L12 Pb3La (111) (Pm-3m, #221), 11.5 Å slab by RPBE (remark: doubtful) => density of states within about 0.2 eV of the Fermi level 0.798 states/eV per atom
MoSi2-type Al2Fe (I4/mmm, #139) by GGA-PBE => formation energy -0.4 eV/atom [expt.: Al2Fe (P-1): formation enthalpy = -18.9 kcal/mol (298 K)]
Ga4InAs5 (100) (I-4, #82), 9.1 Å slab by GGA-PBEsol => mean distance to the nearest neighbour 2.518 Å, distance between the film's outermost nuclei 8.081 Å, shortest distance between two atoms 2.441 Å
CuPt-type GaInAs2 (11-20), 8.4 Å slab by GGA-PBE => ionization potential 5.0 eV
CdTeMoO6 (P-421m), sheet, 2 layers by rev-vdW-DF2 => mean distance to the nearest neighbour 1.879 Å, height between the outermost atoms 16.94 Å, mean spacing of the layers 9.086 Å
InBr (Cmcm), (010) surface, 12.1 Å film by GGA-PBEsol => ionization potential 4.3 eV
copper chromium disulfide (R3m, #160) by mBJ => largest spin moment on one atom 2.755 μB [expt.: ordered moment = 2.37 μB (for Cr, by neutron diffraction)]
Ti2Ni2Cu2Al9 (P3m1), Co substituting for Ni (next to 8 Al and 3 Ti), 25% Co by LDA => density of states within about 0.4 eV of the Fermi level 0.459 states/eV per atom
zinc blende cadmium(II) telluride (110), 13.8 Å slab by GGA-PBEsol => mean distance to the nearest neighbour 2.779 Å, distance between the film's outermost nuclei 11.96 Å, shortest distance between two atoms 2.762 Å
PbAu2P2 (Cmcm, #63), neutral Au vacancy defect (v(Au)) (3-fold site), 30-atom cell, μ_i = μ_i(pure element) by GGA-PBEsol => formation energy 0.8 eV
Ti4NbN5 (C2/m), neutral N vacancy (next to 1 Nb and 5 Ti), 30-atom cell, from the pure elements by GGA-PBEsol => formation energy 2.7 eV
chromium thiobromide (Pmmn, #59) by r2SCAN+rVV10 (remark: doubtful: it includes the strain energy of another functional's geometry) => formation energy -1.2 eV/atom
scandium orthoaluminate (100) (C2/m, #12), 12.3 Å slab by GGA-PBEsol => ionization potential 6.5 eV
HfSnS4 (Imma), (110) surface, 7.8 Å film by GGA-PBE => ionization potential 6.2 eV
beta-trisilicon tetranitride by RPBE => computed widest gap near the Fermi level 4.321 eV, computed gap between filled and empty levels 4.321 eV [expt.: Si3N4 (amorphous): band gap = 5.0 eV (stoichiometric)]
Ga2In5AlTe3Se5 (Pm, #6) by MACE-MPA-0+D3(BJ) (machine-learned potential) => shear modulus (Hill average) 14.06 GPa, Young's modulus (Hill average) 35.93 GPa, highest zone-centre vibration of the computed cell 346.4 cm⁻¹, energy of mixing from In6Ga2Te3Se5 and Al6Ga2Te3Se5 in the Pm structure 7.899 meV/atom, Poisson's ratio (Hill average) 0.278
In5GaTe3Se3 (Cm), sheet, 1 layer by r2SCAN+D3(BJ) => ionization potential 5.8 eV
B1 sodium hydride by PW91 => shear modulus (Hill average) 19.35 GPa, Young's modulus (Hill average) 45.43 GPa, elastic constant C11 43.72 GPa, elastic constant C12 12.94 GPa, elastic constant C44 22.56 GPa, Poisson's ratio (Hill average) 0.174
GaInN2 (11-20) (P3m1, #156), 5.0 Å slab by GGA-PBEsol => ionization potential 5.3 eV
Si2N2O (Cmc21), (010) surface, 8.3 Å film by GGA-PBEsol => electron affinity 3.7 eV
SnSiO4 (Cmmm) by GGA-PBEsol => mean electronic relative permittivity 4.077, long-wavelength refractive index (mean over directions) 2.019
CdZnMg6O8 (Cm, #8) by PW91 => hole mass (harmonic mean over directions) 1.112 m_e, energy of mixing from Mg3ZnO4 and Mg3CdO4 in the Pm structure 3.787 meV/atom
aluminium orthophosphate (P2_1, #4) by GGA-PBEsol => volume 14 Å³/atom [expt.: AlPO4 (P3121): volume = 12.89 Å³/atom (diffraction)]
Ga2TeSe (11-20) (R-3m, #166), 4.0 Å slab by PBE+D3(BJ) => work function 4.9 eV
AlInNSb (11-20) (R3m, #160), 5.9 Å slab by GGA-PBE => surface energy 0.4 J/m2
AlGaInSb3 (P3m1, #156) by PET-OMat-S (machine-learned potential) => lowest optical phonon at the zone centre (negative if imaginary) 32.05 cm⁻¹
Cu3Se2 (P-42_1m, #113) by SevenNet-0 (machine-learned potential) => volume 18 Å³/atom [expt.: volume = 17.54 Å³/atom (diffraction)]
MoSnS4 (Pmmn, #59), atomically thin sheet, thickness of 2 layers by PBE+D3(BJ) => mean distance to the nearest neighbour 2.447 Å, height between the outermost atoms 8.941 Å, mean spacing of the layers 5.814 Å
Rh6B2Sn5 (P-62m, #189), C-for-B substitution (C(B)) (site 1 of 2), 1 out of 4 by SevenNet-0 (machine-learned potential) => substitution energy 2.2 eV
elemental sulfur (001) (Pm-3m, #221), 5.1 Å slab by GGA-PBEsol => density of states within about 0.2 eV of the Fermi level 0.683 states/eV per atom
potassium sulfhydrate (010) (P2_1/m, #11), 9.7 Å slab by GGA-PBE => electron affinity 1.8 eV
TaNbVN3 (P3), neutral V-on-Ta antisite, 36-atom cell by GGA-PBEsol => density of states within about 0.4 eV of the Fermi level 0.227 states/eV per atom